Simulation summary

When TaWAl (Fmm2) is calculated with r2SCAN, the volume is 16.4 Å³/atom.
We ran PET-OMat-S (machine-learned potential) on Ru2Ni2Co (#71) and found that its volume is 12.0 Å³/atom.
We ran SevenNet-0 (machine-learned potential) on KScC2O6 (#148) and found that its volume is 13.4 Å³/atom.
When InGaAs2 (Cm) is calculated with PBEsol, the volume is 25.3 Å³/atom.
When MgCd2WO6 (#146) is calculated with r2SCAN, the volume is 11.6 Å³/atom.
When ZrTiS4Br4 (#5) is calculated with r2SCAN+D3(BJ)-ATM, the volume is 25.6 Å³/atom.
When rh-In2O3 is calculated with r2SCAN, the volume is 12.8 Å³/atom. Experimentally, it has a volume of 12.61 Å³/atom (diffraction).
We ran r2SCAN on YNi4Si (#65) and found that its volume is 13.3 Å³/atom.
When MgZrZn2 (#123) is calculated with HSE06, the volume is 18.1 Å³/atom.
When 4H-ZnS (-1.2% uniaxial deformation along [11-20]) is calculated with LDA, the volume is 18.9 Å³/atom. When unstrained ZnS (4-layer polytype, P63mc) is measured, the volume is 19.81 Å³/atom (diffraction).
We ran r2SCAN on Nb5Pt (#65) and found that its volume is 17.4 Å³/atom.
We ran SevenNet-0 (machine-learned potential) on Lu2InGe (#38) and found that its volume is 24.1 Å³/atom.
We ran SevenNet-l3i5 (machine-learned potential) on BaZrO3 (#194) and found that its volume is 16.0 Å³/atom. Measurements on BaZrO3 (Pm-3m) find a volume of 14.73 Å³/atom (diffraction).
When AlB2N3 (#44) (-1% uniaxial deformation along [010]) is calculated with LAK, the volume is 7.3 Å³/atom.
We ran PET-OMAD-S (machine-learned potential) on SrZrPt2Zn2 (#164) and found that its volume is 20.1 Å³/atom.
When LiHSe (#9) is calculated with HSE06, the volume is 18.3 Å³/atom.
When CSi3 (#10) is calculated with LDA, the volume is 14.5 Å³/atom.
When HfAlS (P4/nmm) is calculated with rev-vdW-DF2, the volume is 17.8 Å³/atom.
We ran HSE06 on Cd2Mg2SSe3 (Amm2) and found that its volume is 26.7 Å³/atom.
We ran r2SCAN on CsInRuH6 (#149) and found that its volume is 14.6 Å³/atom.
When Ca2Al2Se5 (P-3m1) is calculated with LDA, the volume is 24.7 Å³/atom.
We ran PET-OMAD-S (machine-learned potential) on Cd2STe (#31) (under 1 GPa) and found that its volume is 28.5 Å³/atom.
We ran rSCAN on B3N2P (#119) (under 5 GPa) and found that its volume is 7.5 Å³/atom.
When Au2CdGeSe2S2 (#1) is calculated with HSE06, the volume is 26.1 Å³/atom.
When rock-salt NaBr (#225) is calculated with LDA, the volume is 24.3 Å³/atom. Experimentally, NaBr (Fm-3m) has a volume of 26.64 Å³/atom (diffraction).
We ran PBE0+SOC on AgBiSF2 (#63) and found that its volume is 20.2 Å³/atom.
When In3As2 (#164) is calculated with r2SCAN, the volume is 26.6 Å³/atom.
We ran HISS on In4Al4NAs7 (R3m) (at 2 GPa) and found that its volume is 22.8 Å³/atom.
When ScPdCu2Ni2 (#44) is calculated with PBEsol, the volume is 12.8 Å³/atom.
When B19 TiPd (Pmma) is calculated with r2SCAN+SOC, the volume is 15.4 Å³/atom. Experiment gives TiPd (Pm-3m) a volume of 16.08 Å³/atom (diffraction).
We ran MACE-MPA-0 (machine-learned potential) on stannite Cu2HgGeS4 (#121) (-0.75% uniaxial deformation along [110]) and found that its volume is 20.5 Å³/atom. Experiment gives unstrained Cu2HgGeS4 (I-42m) a volume of 19.84 Å³/atom (diffraction).
We ran PET-MAD-S 1.6 (machine-learned potential) on Ag2PbI4 (#12) and found that its volume is 38.7 Å³/atom.